DFT results

| formula | space group | system | functional | remark | result | measured |
|---|---|---|---|---|---|---|
| Ge5Si3S16 | P1 | - | DD-RSH-CAM with spin-orbit coupling | - | computed bandgap difference (lowest direct − fundamental, DD-RSH-CAM) 0.00 eV | - |
| In3 N4 Sn1 | P-43m | - | DFT (r2SCAN) | - | volumetric mass density 6.80 g/cc; E_compound − E_competing phases 101 meV atom⁻¹; cohesive energy 3.68 eV per atom; density of states at the Fermi energy 0.19 per eV per atom | - |
| Ca1 Co1 O4 Rh1 | Pnma | - | DFT (r2SCAN) | - | magnetic moment 0.0 μB/atom | - |
| Sc4AsS3 | I4/mmm | - | DFT (r2SCAN) | - | volumetric mass density 3.94 g/cc; E_compound − E_competing phases 8 meV atom⁻¹; density of states at the Fermi energy 0.45 per eV per atom | - |
| Cl3 O3 Ta2 | Amm2 | gap: G0W0, wavelength: 419, thickness: 500 | an independent-particle absorption spectrum (r2SCAN, shifted to G0W0's gap) | - | computed offset of the absorption edge above Eg 0.69 eV; optical constant n at 419 nm 2.01; birefringence at 419 nm 0.280 | - |
| Bi2 Nd1 | Cmce | - | r2SCAN+rVV10 | - | average volume per atom 32 Å^3/atom | - |
| Al2 Pd1 Te4 | I4/m | temperature: 300 | Boltzmann equation in r2SCAN+rVV10 | relaxed again to a volume 9% larger than its try's | direction-averaged lattice thermal conductivity κL at room temperature from dispersion-corrected r2SCAN 6.1 W/(m K); r2SCAN BTE phonon thermal conductivity κph in the direction of poorest heat conduction at room temperature 5.85 W/(m K); lattice thermal conductivity anisotropy ratio κ_max/κ_min at room temperature (BTE, r2SCAN) 1.12; mean fractional phonon linewidth at room temperature from r²SCAN Boltzmann transport calculations 1.02 %; fraction of the phonon thermal conductivity carried by interband tunneling at room temperature (r2SCAN BTE) 0.63 % | - |
| Bi3 La2 Te1 | P4mm | - | r2SCAN+rVV10 | - | computed energy gap 0.0 eV | - |
| LaIrSb3 | Pbcm | - | DFT (r2SCAN) | - | magnetic moment 0.0 μB/atom | - |
| Cu2 Mo1 O4 | P2/c | temperature: 900, bands: hse06, carriers: electrons, doping: 19 | AMSET without the carriers' screening of phonons (r2SCAN's bands fitted to HSE06's, with spin-orbit coupling) | - | S (AMSET, ne = 10¹⁹ cm⁻³, T = 900 K) -613 μV K⁻¹; (S²σ)_max (n-type, T = 900 K, AMSET) 7.1 μW/(cm K²); n-type PF_max at 900 K (AMSET, best axis) 9.9 μW/(cm K²); best-to-worst-axis S²σ ratio at 900 K from AMSET, at the electron concentration that maximizes the best-axis S²σ 2.1; peak n-type ZT at 900 K with an assumed lattice thermal conductivity 0.56 | - |
| Li6 Mg7 Ni12 O27 Ta2 | P-3m1 | temperature: 300 | r2SCAN+U | without scattering by spins | largest eigenvalue of κ_lat (r2SCAN+U, phonon BTE, T = 300 K) 8.41 W/(m K); orientation-averaged κph at room temperature with all elements monoisotopic (Boltzmann transport, r2SCAN with a Hubbard U correction) 7.12 W/(m K); lattice thermal conductivity along the a axis at room temperature from the Boltzmann transport equation with r2SCAN+U 6.29 W/(m K); r2SCAN+U phonon thermal conductivity in the b direction at room temperature from the Boltzmann transport equation 6.29 W/(m K); c-axis lattice thermal conductivity at room temperature from the Boltzmann transport equation with r2SCAN+U 8.41 W/(m K) | - |
| NaOCN | R3m | - | hybrid DFT (HSE06) | - | computed energy gap 5.9 eV | - |
| Al1 Ba3 F1 O4 | I4/mcm | (100) surface | DFT (r2SCAN) | - | surface energy per unit area 0.8 J/m2 | - |
| BaAg2SiTe4 | I-42m | - | DFT (r2SCAN) | - | average volume per atom 32 Å^3/atom | - |
| vanadium tetrafluoride (VF4) | P2_1/c | - | r2SCAN+U+rVV10 | - | 4-phonon to total scattering rate ratio τ_4ph⁻¹/τ_tot⁻¹ for heat-carrying modes (phonon BTE, r2SCAN+U, 300 K) 26.5 %; mean free path at which the normalized cumulative κph reaches 0.5 at room temperature in r²SCAN+U BTE calculations 3.3 nm | - |
| aluminum oxyhydroxide (AlO(OH)) | R3m | - | DFT (r2SCAN) | without LO-TO splitting | maximum zone-center phonon frequency (no LO-TO splitting) 2538 cm^-1 | AlO(OH) (boehmite, orthorhombic, Cmc21): highest zone-centre phonon = 3290 cm⁻¹ (powder, 300 K, FTIR) |